PET-OMat-S (machine-learned potential) gives Hf₂GaP (#63) a V/N of 18.4 Å^3/atom.
HSEsol gives LaCu2P2 (I4/mmm) a V/N of 16.5 Å^3/atom.
r2SCAN meta-GGA gives ordered Ba₀.₅Sr₀.₅Mo₀.₅W₀.₅O₄ (#119) a V/N of 18.0 Å^3/atom.
r2SCAN meta-GGA gives ordered Hg₀.₂₅Zn₀.₅Cd₀.₂₅S₀.₂₅Se₀.₇₅ (#8) a V/N of 24.9 Å^3/atom.
In the lab, Al2O3 (R-3c) shows a volume of 8.49 Å³/atom (diffraction). HSE06 hybrid DFT gives Al₂O₃ (#194) a V/N of 9.0 Å^3/atom.
SevenNet-0 (machine-learned potential) predicts that ordered BeZn₁.₅Cd₀.₅Te₃ (#1) has a V/N of 28.1 Å^3/atom.
DFT (PBEsol) predicts that ordered Mg₀.₂₅Cd₀.₂₅Hg₀.₅Te (#121) has a V/N of 34.2 Å^3/atom.
rVV10 predicts that InSe (#8) has a V/N of 30.6 Å^3/atom.